Computed values

CuNiBr4, sheet | GGA-PBEsol | electronic density of states near the Fermi level (within about 0.2 eV): 0.725 states/eV per atom | spin polarization ratio near the Fermi energy: -37.14 % | maximum local spin moment: 1.309 μB
TaTiAl₆ (C2/m, monoclinic) | GGA-PBE | electronic density of states near the Fermi level (within about 0.2 eV): 0.305 states/eV per atom
Cu₄AuAgSn₄ (Pm, monoclinic) | DFT-LDA | electronic density of states near the Fermi level (within about 0.2 eV): 0.349 states/eV per atom
Nb₃Mo₃Al₂ (R32, rhombohedral), +2% isotropic strain within the (0001) plane | rSCAN | electronic density of states near the Fermi level (within about 0.2 eV): 0.868 states/eV per atom
In₂GaSe₂S₂ (P3m1, trigonal), pressure: 8 GPa | DFT-LDA | electronic density of states near the Fermi level (within about 0.2 eV): 0.455 states/eV per atom
TaWMoRu (F-43m, cubic), +2% isotropic strain within the (001) plane | GGA-PBEsol | electronic density of states near the Fermi level (within about 0.2 eV): 0.806 states/eV per atom | mean Fermi speed: 3.701 10⁵ m/s | energy difference ΔE with respect to the unstrained lattice: 18.23 meV/atom | direction-averaged in-plane stress σ_ip (positive for tension): 9.297 GPa
LaFeNi₄ (P-6m2, hexagonal) | GGA-PBEsol | electronic density of states near the Fermi level (within about 0.2 eV): 1.012 states/eV per atom | spin polarization ratio near the Fermi energy: -58.82 % | maximum local spin moment: 2.545 μB [observed: LaFeNi4 (alloy, P6/mmm): ordered moment = 2.11 μB (for Fe, 20 K, neutron powder diffraction)]
CaSi (Fm-3m) | PBE+D3(BJ) | electronic density of states near the Fermi level (within about 0.2 eV): 1.887 states/eV per atom | mean Fermi speed: 3.109 10⁵ m/s | structural energy difference relative to the Cmcm form: 802.8 meV/atom
Ga₃AlN₃P (P3m1, trigonal), -0.75% isotropic strain within the (0001) plane | r²SCAN+D3(BJ) | electronic density of states near the Fermi level (within about 0.2 eV): 0.055 states/eV per atom
WReS4 (P-6m2) | rSCAN | electronic density of states near the Fermi level (within about 0.2 eV): 0.379 states/eV per atom | spin polarization ratio near the Fermi energy: 73.17 % | maximum local spin moment: 0.736 μB
LiAgB2C2 (P-3m1) | optB88-vdW | electronic density of states near the Fermi level (within about 0.2 eV): 0.090 states/eV per atom
GeSiCSn (R3m, rhombohedral), (0001) plane strained biaxially by -3%, remaining dimensions unchanged | GGA-PBE | electronic density of states near the Fermi level (within about 0.2 eV): 0.076 states/eV per atom | energy difference ΔE with respect to the unstrained lattice: 26.82 meV/atom | direction-averaged in-plane stress σ_ip (positive for tension): -7.781 GPa